We ran r²SCAN on SrPt4As6 in C2/c, No. 15 and found that its heat of formation is -0.78 eV atom⁻¹.
When C16F8I2 in P21/c (at 8 GPa) is calculated with r²SCAN+D3(BJ), the density is 3.286 g/cm^3, the avg. NN distance r_NN is 1.369 Å, the shortest center-to-vertex distance in the C coordination polyhedron is 1.213 Å, the longest C bond length in the first coordination shell is 1.405 Å and the dilatation ΔV/V is -22.42 %.
We ran PBEsol+D3 on an ultrathin sheet of Sn3S4Se2 (remark: doubtful) and found that its conduction-band effective mass is 0.35 m0.
We ran HSE06 on CaAg2S2 in I41/amd (on the lattice of SrAg2S2) and found that its calculated minimum direct band gap is 2.978 eV.
When HoCo3Cu2 in P6/mmm is calculated with BLYP+U, the magnetic moment per atom is 1.25 μ_B/atom.
When Ti7Mn2 in C2/m, No. 12 (-0.8% biaxial strain in the (001) plane) is calculated with r²SCAN, the mean atomic volume is 15.3 Å³/atom.
We ran PBEsol+DMFT on AgCo3CuAl3 in P4mm and found that its largest local d moment surviving at long times in the paramagnet is 1.406 Bohr magnetons, its largest instantaneous d-shell magnetic moment is 1.773 Bohr magnetons and its quasiparticle mass renormalisation is 3.468.
We ran WC on LiNa2F4 in Fd-3m, No. 227 (remark: doubtful: it includes the strain energy of another functional's geometry) and found that its heat of formation is -2.22 eV atom⁻¹.
We ran HSE06 on WRu5Al4 in P4/mmm, No. 123 and found that its calculated E_g is 0.00 eV.
We ran HSE06 on Al4PAsSb2 in Cm, No. 8 (+3% uniaxial strain along [001]) and found that its calculated minimum direct band gap is 1.615 eV, its hole conductivity effective mass (directional harmonic mean) is 0.241 m0, its energy relative to the unstrained structure is 7.081 meV/atom and its axial stress under uniaxial loading (tensile positive) is 3.073 GPa.
We ran rev-vdW-DF2 on ZrHfS3Se in Cm, No. 8 and found that its heat of formation is -1.63 eV atom⁻¹.
In the lab, C6H6I2N2O (P-1) shows a volume of 13.46 Å³/atom (293 K, diffraction). We ran r²SCAN+D3(BJ) on C6H6I2N2O in P-1, No. 2 and found that its mean atomic volume is 13.2 Å³/atom.
When Co2In2SnSb in R3m, No. 160 is calculated with LDA, the calculated E_g is 0.00 eV.
We ran PBEsol on TiCo8 in I4/mmm, No. 139 (-2.4% uniaxial strain along [001]) and found that its DOS near E_F (about ±0.2 eV) is 1.140 states/eV per atom, its spin polarisation in the vicinity of the Fermi level is -60.28 %, its largest single-site spin moment (m_max) is 1.379 Bohr magnetons, its energy relative to the unstrained structure is 3.339 meV/atom and its axial stress under uniaxial loading (tensile positive) is -3.921 GPa.
When Na6CrS4 in P6_3mc, No. 186 is calculated with r²SCAN, the mean atomic volume is 21.7 Å³/atom.
When IrCuZnGa in I-4m2, No. 119 (+2.4% biaxial strain in the (001) plane) is calculated with PET-OMat-S (machine-learned potential), the energy relative to the unstrained structure is 4.695 meV/atom and the mean in-plane normal stress in the tension-positive convention is 1.721 GPa.
We ran GW (G0W0@r²SCAN) on ZnAl2O4 spinel in Fd-3m (+3.6% biaxial strain in the (111) plane, other dimensions held) and found that its calculated E_g is 5.97 eV.
We ran HSE06 on KLi2LaBr6 in R3 and found that its calculated E_g is 5.72 eV.
When WMoSe4 in Pm is calculated with GFN1-xTB (tight binding) (remark: doubtful: it relaxed to a cell whose proportions differ from the given one's by over 8%), the mean atomic volume is 19.2 Å³/atom.
We ran HSE06+D3 on GeCl3 in R-3, No. 148 (at 2 GPa) and found that its mean atomic volume is 27.0 Å³/atom.
We ran PET-OMAD-S (machine-learned potential) on BeZn4Se5 in I-4, No. 82 and found that its polycrystalline shear modulus in the Voigt-Reuss-Hill approximation is 31.81 GPa, its Hill Young's modulus E_H is 81.95 GPa, its elastic constant C11 is 99.35 GPa, its elastic constant C12 is 42.77 GPa, its elastic constant C13 is 51.10 GPa and its elastic constant C33 is 91.93 GPa.
When CuRhF6 in P-31c is calculated with r²SCAN, the largest single-site spin moment (m_max) is 0.937 Bohr magnetons.
When HgBe7S5Se3 in P3m1, No. 156 is calculated with DD-r²SCANH, the calculated minimum direct band gap is 2.436 eV and the median energy of optical excitations is 8.279 eV.
When V2Ir3Zn in P4/mmm, No. 123 (at 1.5 GPa) is calculated with r²SCAN, the dilatation ΔV/V is -0.572 %.